trigonal Al2 C2 Hf3 Nb1 in No. 156; HSE; calculated band gap: 0.00 eV
tetragonal In2 Se4 Zn1 in No. 111, +2% biaxial strain parallel to (001); GW (G0W0@r2SCAN); calculated smallest direct gap: 1.917 eV; vs measured: unstrained In2 Se4 Zn1 (phase not stated): smallest direct gap 2.0 eV
monoclinic Ca1 Hf1 O5 Si1 in No. 15; r²SCAN; lattice constant a: 6.738 Å; lattice constant b: 8.904 Å; lattice constant c: 7.367 Å; density: 5.352 g/cm³; mean distance to the nearest neighbour: 1.799 Å; β of the conventional cell: 113.5 °
tetragonal Bi3 Br1 O4 in No. 123; GW (G0W0@r2SCAN); onset of strong absorption (10 per μm): 3.825 eV; reflectance at 589 nm: 18.66 %; refractive index at 589 nm: 2.521; extinction coefficient at 589 nm: 0.000; refractive index at 193 nm: 2.658; extinction coefficient at 193 nm: 1.553
tetragonal Hf1 O4 Ti1 in No. 141; r²SCAN; bulk modulus: 215 GPa; vs measured: Hf1 O4 Ti1 (columbite-type (alpha-PbO2), disordered cations, Pbcn): bulk modulus 147 GPa (ceramic, 300 K, high-pressure x-ray diffraction)
cubic Au1 Pt2 in No. 227; r2SCAN-L; volume: 17.5 Å³/atom
CaSnAs2O8 in C2/m, on the lattice of CaSnP2O8; HSE; lowest optical phonon at the zone centre (negative if imaginary): -70.24 cm⁻¹
hexagonal Cl1 I3 Ti1 in No. 186, P = 6 GPa; DFT-LDA; calculated smallest direct gap: 0.915 eV
monoclinic Cu2 Pb1 Te3 in No. 8; PET-OMat-S (machine-learned potential); highest zone-centre vibration of the computed cell: 173.7 cm⁻¹
trigonal Hf1 S3 Te1 Zr1 in No. 156, +0.75% biaxial strain parallel to (0001); HSE06+D3(BJ); calculated band gap: 0.00 eV
cubic Cu1 Hf1 Ni4 in No. 216; GGA-PBEsol; Drude plasma energy (mean over directions): 3.764 eV; resistivity times mean free path, ρλ (mean over directions): 11.82 10⁻¹⁶ Ω m²; Poisson's ratio (Hill average): 0.299; longitudinal speed of sound in a polycrystal: 5.526 km/s; transverse speed of sound in a polycrystal: 2.959 km/s; elastic Debye temperature: 429.0 K
tetragonal Mg1 N2 Zr1 in No. 141, -2% biaxial strain parallel to (001); PET-MAD-S 1.6 (machine-learned potential); energy relative to the unstrained cell: 13.41 meV/atom; mean in-plane stress, positive in tension: -9.718 GPa
monoclinic At6 Br3 La1 Sc2 in No. 8; BEEF-vdW; energy of formation: -1.43 eV/atom
cubic Bi1 K2 Nb1 O6 in No. 225; QSGW; calculated smallest direct gap: 2.915 eV
tetragonal As1 Br2 Cl4 K2 Na1 in No. 139; r2SCAN+rVV10; energy of formation: -1.60 eV/atom
tetragonal In1 Si2 Zr1 in No. 123; GGA-PBEsol; calculated band gap: 0.00 eV